According to PBEsol+U+V, Fe5 O12 V3 (C2, no. 5) (element: V) has a mean Hubbard parameter U from linear-response calculations of 6.22 eV, a mean extended Hubbard parameter V for metal–ligand pairs (linear response) of 1.19 eV and a PBEsol+U+V d-orbital weight at the VBM of 46 %.

According to r2SCAN+rVV10, ReTcO5Cl (P4/nmm) has a maximum local moment m_max of 0.90 μ_B, a magnetisation μ0M of 0.00 T, an unsigned degree of spin polarisation at EF of 0.0 % and an energy of the lowest non-ferromagnetic order relative to the ferromagnetic state of -78 meV per magnetic atom.

At the r2SCAN+rVV10 level, Ag1 Bi1 O1 S1 (P4/nmm, no. 129) shows a total magnetic moment per atom of 0.0 Bohr magnetons per atom.

At the r2SCAN level, Al1 Ni1 Ta1 (Cmcm, no. 63) shows an atomic volume of 14 Å³ per atom.

At the r2SCAN+U+rVV10 level, B1 F6 Mn1 (P2₁, no. 4) shows an atomic volume of 11 Å³ per atom.

In the lab, S1 Tl1 (tetragonal, I4/mcm) shows a density of 7.62 g/cm³. According to r2SCAN, S1 Tl1 (Pa-3, no. 205) has a D_calc of 5.97 g/cm3, an energy relative to competing phases of 107 meV per atom and an E_coh of 2.75 eV per atom.

At the r2SCAN+rVV10 level, Cl6 Hg1 Pt1 (R-3, no. 148) shows a formation energy per atom of -0.7 eV per atom.

At the r2SCAN level, Co1 Li1 O4 V1 (Imma, no. 74) shows an atomic volume of 10 Å³ per atom.

At the r2SCAN level, Sb1 Ti3 (Pm-3m, no. 221) shows a maximum local moment m_max of 0.54 μ_B, a magnetisation μ0M of 0.00 T, an unsigned degree of spin polarisation at EF of 0.0 % and an energy of the lowest non-ferromagnetic order relative to the ferromagnetic state of -14 meV per magnetic atom.

Measurements on CuAu (CuAu I, P4/mmm) find a formation enthalpy of -17.9 kJ/mol, or -0.0929 eV/atom (298 K). At the PBE level, CuAu (Imma) shows a formation energy per atom of -0.1 eV per atom.

At the r2SCAN level, U6C5As3 (C2/m) shows a D_calc of 11.04 g/cm3, an energy relative to competing phases of 47 meV per atom, an E_coh of 6.30 eV per atom and a DOS at the Fermi level of 0.77 per eV per atom.

According to r2SCAN, Al1 La3 (Pm-3n, no. 223) has a total magnetic moment per atom of 0.3 Bohr magnetons per atom.

According to r2SCAN, Mn6Fe3Ga (I41md) has a D_calc of 7.00 g/cm3, an energy relative to competing phases of 47 meV per atom, an E_coh of 3.64 eV per atom and a DOS at the Fermi level of 0.59 per eV per atom.

At the HSE06 level, Hf1 O4 Rb1 Sc1 (C2/m, no. 12) shows an atomic volume of 15 Å³ per atom.

At the r2SCAN level, Ag2 O6 P1 V1 (C2/m, no. 12) shows a total magnetic moment per atom of 0.0 Bohr magnetons per atom.

At the r2SCAN level, zinc-blende AlP shows a total magnetic moment per atom of 0.0 Bohr magnetons per atom.

According to r2SCAN, Co5 P4 Ru3 (Pm, no. 6) has a formation energy per atom of -0.5 eV per atom.

According to r2SCAN, Ca1 Fe2 O5 Pb1 (Amm2, no. 38) has a D_calc of 6.57 g/cm3, an energy relative to competing phases of 55 meV per atom and an E_coh of 5.06 eV per atom.

In experiments on Cr2 Cu1 O4 (spinel), the saturation moment per atom is 0.103 μB. At the r2SCAN level, Cr2 Cu1 O4 (I4₁md, no. 109) shows a total magnetic moment per atom of 0.0 Bohr magnetons per atom.

At the r2SCAN+rVV10 level, La3 Sb1 Te3 (R3c, no. 161) shows a D_calc of 6.78 g/cm3, an energy relative to competing phases of -18 meV per atom and an E_coh of 5.09 eV per atom.

At the PBE level, B4 Dy1 Ni4 (R-3m, no. 166) (non-spin-polarized) shows an atomic volume of 10 Å³ per atom.

Experiment gives Cs2RbBiF6 (Fm-3m) a volume of 22.96 Å³/atom (diffraction). According to r2SCAN, Cs2RbBiF6 (P21/c) has an atomic volume of 23 Å³ per atom.

According to r2SCAN, Cu2 K6 Sb7 Sn5 (P3m1, no. 156) (non-spin-polarized) has a formation energy per atom of -0.3 eV per atom.

According to r2SCAN+rVV10, Ge2 Mn3 O12 Pb2 (R-3, no. 148) has a formation energy per atom of -1.8 eV per atom.